Calculated properties

Calculations on tetragonal Pd$_3$CuSn$_2$ (P4/mmm, #123) with PBEsol yield an atomic volume of 16.2 A^3/atom. When HgTe (F-43m) is measured, the volume is 34.01 Å³/atom (diffraction). Calculations on HgTe (P3221) with r²SCAN yield an atomic volume of 32.8 A^3/atom. With r²SCAN, we obtain for rhombohedral LaAlGa$_2$O$_6$ (R-3, #148) an atomic volume of 12.4 A^3/atom. Calculations on orthorhombic CsCuClI (Cmcm, #63) with PBEsol yield an atomic volume of 31.8 A^3/atom. Calculations on cubic MgTiIrGa (F-43m, #216) with PET-OMAD-S (machine-learned potential) yield an atomic volume of 14.8 A^3/atom. With PET-MAD-S 1.6 (machine-learned potential), we obtain for tetragonal ScPd$_5$Si (P4/mmm, #123) an atomic volume of 15.5 A^3/atom. With LAK, we obtain for cubic Be$_3$ZnSe$_4$ (P-43m, #215) (at 5 GPa) an atomic volume of 18.0 A^3/atom. With BLYP+D3, we obtain for monoclinic LuFCl$_2$ (C2/c, #15) (at 12 GPa) an atomic volume of 17.4 A^3/atom. Calculations on monoclinic InGaAlVAs$_4$ (Pm, #6) (uniaxial strain ε = +0.8% along [100]) with r2SCAN0 yield an atomic volume of 24.3 A^3/atom. Calculations on tetragonal Hf$_2$Al (I4/mcm, #140) with MS-B86bl yield an atomic volume of 20.2 A^3/atom. With r²SCAN, we obtain for cubic ordered Ba$_{0.25}$Sr$_{0.75}$O (Pm-3m, #221) ((001) in-plane biaxial strain of -1%) an atomic volume of 18.1 A^3/atom. With PBEsol, we obtain for cubic ordered Ga$_{0.25}$Al$_{0.75}$As (P-43m, #215) an atomic volume of 22.9 A^3/atom.